Compound & Space group & System & Functional & Remark & Result & experiment \\
\hline
Fe$_{6}$AlInC$_{2}$ & Fm$\bar{3}$m & - & RPBE & - & average DOS within approximately ±0.4 eV of the Fermi level 0.927 states/eV per atom; spin polarisation near the Fermi level -40.68 %; maximum site-projected spin moment 1.119 Bohr magnetons & - \\
ordered IrIn$_{1.25}$Ga$_{0.75}$ & P$\bar{4}$3m & - & r²SCAN & - & average DOS within approximately ±0.4 eV of the Fermi level 0.422 states/eV per atom & - \\
Ni$_{2}$AlSb & Pmn2$_{1}$ & - & DFT-LDA & - & lattice parameter a 3.797 Å; cell parameter along the b axis 5.545 Å; c-axis length 5.327 Å; mass per unit volume 7.880 g/cm³; mean nearest-neighbor separation 2.432 Å; average distance d$_{avg}$ from Sb to the 15 nearest atoms 2.952 Å & - \\
Pt$_{2}$Ga$_{3}$ & P$\bar{3}$m1 & - & r2SCAN+rVV10 & - & average DOS within approximately ±0.4 eV of the Fermi level 0.214 states/eV per atom & - \\
In2Ga2P3As & Pmm2 & neutral In vacancy (next to 2 As and 2 P), 32-atom cell & GGA-PBE & doubtful & total magnetic moment per cell 0.104 Bohr magnetons; maximum site-projected spin moment 0.040 Bohr magnetons & - \\
SnPtS2Se2 & Pm & - & PBE+D3(BJ) & doubtful: the gap is so narrow that the bands may be inverted & m$_{h}$* (harmonic average over directions) 0.297 m_e & - \\
PdNi & C2/m & (100) surface plane, film thickness 8.5 Å & GGA-PBEsol & - & surface energy per unit area 1.86 J/m^2 & - \\
berndtite (SnS$_{2}$) & P$\bar{3}$m1 & 2D sheet, 3L & rev-vdW-DF2 & - & E$_{vac}$ − E$_{VBM}$ 6.84 eV & SnS2 (P-3m1): ionisation energy = 6.54 eV \\
AgPbSn & Fmmm & - & DFT-LDA & - & average DOS within approximately ±0.2 eV of the Fermi level 0.388 states/eV per atom & - \\
Mn$_{2}$SbPSe$_{6}$ & R3 & 2D sheet, 2L & rVV10 & - & mean nearest-neighbor separation 2.462 Å; distance between the outermost atomic planes 10.23 Å; average interlayer distance d 6.569 Å & - \\
Ni2GeSi & P21 & (001) surface, 9.2 Å film & r²SCAN & - & calculated energy band gap 0.00 eV & - \\
Te-I & - & (0001) surface plane, film thickness 11.9 Å & HSEsol & doubtful & calculated smallest direct gap 0.832 eV & bulk Te (P3121): band gap = 0.33 eV \\
AgAl3 & Cmmm & - & GGA-PBEsol & - & average DOS within approximately ±0.4 eV of the Fermi level 0.339 states/eV per atom & - \\
YB$_{2}$C$_{2}$ & P4/mbm & point defect La$_\text{Y}$, substitution level 1/8 & PET-OMAD-S (machine-learned potential) & - & ΔE$_{sub}$ 1.07 eV & - \\
ordered InBr$_{0.5}$I$_{0.5}$ & Amm2 & 2D sheet, 2L & rev-vdW-DF2 & doubtful & E$_{vac}$ − E$_{VBM}$ 4.79 eV & - \\
KSrCO$_{3}$F & P$\bar{6}$m2 & (11$\bar{2}$0) surface plane, film thickness 13.1 Å & r2SCAN+D3(BJ)-ATM & - & EA 1.46 eV & - \\
SnPS$_{3}$ & R$\bar{3}$ & - & rev-vdW-DF2 & - & volume 24.0 Å³ per atom & SnPS3 (P21/c): volume = 22.66 Å³/atom (diffraction) \\
Hf$_{2}$CoNi$_{2}$PtSi$_{4}$ & Cm & - & r²SCAN & doubtful: it includes the strain energy of another functional's geometry & ΔE$_{mix}$ vs. Cm Hf$_{2}$CoNi$_{3}$Si$_{4}$ and Cm Hf$_{2}$CoPt$_{3}$Si$_{4}$ -16.11 meV/atom & - \\
BaSi & Cmcm & (100) surface plane, film thickness 7.4 Å & GGA-PBEsol & - & work function 3.04 eV & - \\
VSi$_{2}$ & - & slab model of the (0001) surface, thickness of about 8 Å, with substitution of the outermost V by Ta & PW91 & - & average DOS within approximately ±0.2 eV of the Fermi level 0.712 states/eV per atom & - \\
Ge$_{2}$SiC & Cm & point defect V$_\text{C}^{×}$ (site 1 of 2), relative to the pure elements, supercell of 32 atoms & optB86b-vdW & doubtful: it includes the strain energy of another functional's geometry & energy of formation 0.36 eV & - \\
monoclinic HfO2 & P21/c & (001) surface, 5.3 Å film & r²SCAN & - & E$_{vac}$ − E$_{VBM}$ 7.42 eV & - \\
ScNbC2 & R-3m & (11-20) surface, 8.0 Å film & r²SCAN & doubtful & DOS at the Fermi level 0.317 states/eV per atom & - \\
Sn$_{3}$PbTe$_{4}$ & Pm$\bar{3}$m & - & r2SCAN+rVV10 & - & heat of formation -0.33 eV atom⁻¹ & - \\
Ta$_{2}$Nb$_{2}$BC & P$\bar{3}$m1 & (10$\bar{1}$0) surface plane, film thickness 8.1 Å & rev-vdW-DF2 & - & work function 3.64 eV & - \\
CoNi$_{2}$ & C2/m & - & MEAM (force field) & - & volume 11.0 Å³ per atom & - \\
InGaAsSb & R3m & - & PET-MAD-S 1.6+D3(BJ) (machine-learned potential) & - & volume 28.2 Å³ per atom & - \\
Mg8As4Br3Cl & R-3m & - & SevenNet-0 (machine-learned potential) & - & volume 22.7 Å³ per atom & - \\
ordered Mg$_{0.5}$Cd$_{0.5}$O & P4/mmm & - & GGA-PBEsol & - & bulk modulus K 151 GPa & - \\
ordered Ge$_{0.4}$Si$_{0.6}$ & C2/m & point defect Sb$_\text{Ge}$ (next to 3 Ge and 1 Si), substitution level 1/12 & GGA-PBEsol & doubtful: the cell isn't fully relaxed & ΔE$_{sub}$ 0.96 eV & - \\
Ta$_{2}$O$_{5}$ & Pmmn & (010) surface plane, film thickness 13.0 Å & GGA-PBE & - & calculated smallest direct gap 1.911 eV & bulk Ta2O5 (Amm2): band gap = 4.0 eV (powder, diffuse reflectance) \\
ilmenite-type MgSiO$_{3}$ & - & point defect Au$_\text{Mg}$, substitution level 1/14 & PBE+D3(BJ) & - & calculated widest DOS gap near the Fermi level E$_{F}$ 3.528 eV; calculated E$_{LUMO}$ − E$_{HOMO}$ 0.000 eV & undoped MgSiO3 (enstatite, Pbca): band gap = 8.8 eV (300 K, normal-incidence specular reflectance) \\